1. LiNbO3-type zinc metagermanate, +3.6% shear, axes [1-100] and [11-20]: r²SCAN mean nearest-neighbor separation 1.886 Å, shortest bond length from Ge to its first coordination sphere 1.855 Å, maximum first-shell Ge–neighbour separation r_max 1.981 Å
2. BeCdSn2As4 (I-4, No. 82): GGA-PBEsol E_form -0.11 eV/atom
3. CsLiSO4 (cesium lithium sulfate) (F-43m, No. 216): PBEsol+D3(BJ) calculated E_gap 5.55 eV
4. SnGeBi2Te5 (R3m), +1.6% uniaxial strain along [1-100]: r²SCAN+rVV10 (remark: without LO-TO splitting) top zone-centre optical mode 172 1/cm
5. LaTi2Zn (P4mm, No. 99): PET-OMat-S (machine-learned potential) E_form 0.02 eV/atom
6. Cd2SnGeP4 (I-4, No. 82), (100) plane strained biaxially by +2.4%: OFR2 mean atomic volume 24.2 Å3/atom
7. ScInSe2 (P6_3/mmc, No. 194): HSE mean atomic volume 25.5 Å3/atom
8. YRu2In2C (P4/mmm, No. 123): r²SCAN bulk resistivity × MFP, c direction 11.13 10⁻¹⁶ Ω m²
9. YHf2N3 (P-3m1, No. 164), uniaxial strain ε = -2% along [0001]: r²SCAN N(E) within ~0.2 eV of EF 0.241 states/eV per atom, strain energy 5.994 meV atom⁻¹, stress along the uniaxial loading direction (positive for tension) -7.722 GPa
10. La2SbTe (R-3m, No. 166): HSE E_form -1.72 eV/atom
11. CdZnIn4O8 (F-43m): r²SCAN cell length a 9.070 Å, mass per unit volume 6.811 g/cc, mean nearest-neighbor separation 2.126 Å
12. Ga4AlP2As3 (R3m, No. 160), (0001) plane strained biaxially by +3%, remaining dimensions unchanged: SevenNet-l3i5 (machine-learned potential) lowest zone-centre optic mode frequency (negative when imaginary) 47.32 1/cm
13. OsHBr6 (C2/m, No. 12), P = 4 GPa: mBEEF max. atomic spin moment ms 1.651 μB
14. Cd4MgS3Te2 (R3m, No. 160): GGA-PBEsol lowest zone-centre optic mode frequency (negative when imaginary) 21.41 1/cm
15. MgCd2S3 (P-3m1, No. 164), (0001) plane strained biaxially by -1.5%: PET-OMAD-S (machine-learned potential) mean atomic volume 18.6 Å3/atom
16. CrB-type scandium monosilicide: r²SCAN N(E) within ~0.2 eV of EF 0.483 states/eV per atom, mean magnitude of the group velocity on the Fermi surface 4.621 10⁵ m/s
17. Ga2TaSbO8 (Cmmm, No. 65): r²SCAN static k value 23.4
18. Nb5Mo3 (P4/mmm, No. 123), P = 4.5 GPa: r²SCAN cell length a 3.211 Å, unit-cell parameter c 12.91 Å, mass per unit volume 9.384 g/cc, mean nearest-neighbor separation 2.755 Å, shortest bond length from Mo to its first coordination sphere 2.745 Å, maximum first-shell Mo–neighbour separation r_max 2.784 Å
19. Na2Au2Ba2TeSe3 (P1, No. 1): GGA-PBEsol electron band mass 0.47 mₑ
20. GaIn4N5 (Imm2, No. 44): LDA calculated E_gap 0.00 eV [expt.: Ga0.2In0.8N (alloy, P63mc): band gap 0.98 eV (film, 10 K, photoluminescence)]
21. Sn3PtS6Se2 (P3m1, No. 156), uniaxial strain ε = +1.2% along [11-20]: rVV10 mean atomic volume 23.6 Å3/atom
22. Na2Se (sodium selenide) (P-3m1, No. 164): r²SCAN mass per unit volume 2.367 g/cc, mean nearest-neighbor separation 2.849 Å, cell length a 4.596 Å, average of the 6 shortest interatomic distances from the Na site 3.108 Å [expt.: Na2Se (Fm-3m): density 2.63 g/cm³ (283 K)]
23. AgF (silver fluoride) (P6_3/mmc, No. 194): MS-B86bl mean atomic volume 15.0 Å3/atom [expt.: AgF (Fm-3m): volume 14.89 Å³/atom (diffraction)]
24. Ag2Bi2S3Se (C2, No. 5), same cell size and shape as Ag2Tl2S3Se: HSE calculated lowest direct band-gap energy E_dir 1.207 eV
25. Pd4Ni (I4/mmm, No. 139), uniaxial strain ε = +2% along [110]: PBEsol+DMFT largest screened d-shell local moment in the paramagnetic phase 0.671 μB, max. instantaneous d moment 1.073 μB, quasi-particle mass in units of the bare band mass 1.609
26. Cu3Au-type MnPt3, (110) plane strained biaxially by +1.6%: r²SCAN mean atomic volume 15.2 Å3/atom [expt.: unstrained MnPt3 (Pm-3m): volume 14.83 Å³/atom (diffraction)]
27. L12 Ag3In, +2.25% shear, axes [001] and [110]: r²SCAN N(E) within ~0.2 eV of EF 0.290 states/eV per atom, mean magnitude of the group velocity on the Fermi surface 12.65 10⁵ m/s, τ_shear 0.371 GPa
28. MgY2InO (P4/mmm, No. 123): GGA-PBEsol calculated E_gap 0.00 eV
29. KMg2Cd2As3 (R-3m, No. 166): PBEsol+D3(BJ) E_form -0.42 eV/atom
30. GaAs (gallium arsenide) (P6_3/mmc, No. 194), same cell size and shape as AlAs: r²SCAN N(E) within ~0.2 eV of EF 0.383 states/eV per atom, mean magnitude of the group velocity on the Fermi surface 7.676 10⁵ m/s, free-carrier plasma energy averaged over all directions 6.649 eV, ωp (basal plane) 6.348 eV, Drude plasma frequency for light polarized along c 7.213 eV, directionally averaged resistivity–mean free path product 11.25 10⁻¹⁶ Ω m²
31. GaSb3Se4Te2 (R3m, No. 160), (0001) plane strained biaxially by +1.6%, remaining dimensions unchanged: r²SCAN+rVV10 mean nearest-neighbor separation 2.824 Å, shortest bond length from Se to its first coordination sphere 2.626 Å, maximum first-shell Se–neighbour separation r_max 2.811 Å
32. Ni4PdPt3 (I4/mmm, No. 139): GGA-PBEsol second-order elastic constant C13 196.2 GPa, second-order elastic constant C33 298.6 GPa, second-order elastic constant C44 135.6 GPa, max. atomic spin moment ms 0.728 μB, Poisson's ratio (Voigt–Reuss–Hill average) 0.317, isotropic aggregate VP 4.989 km/s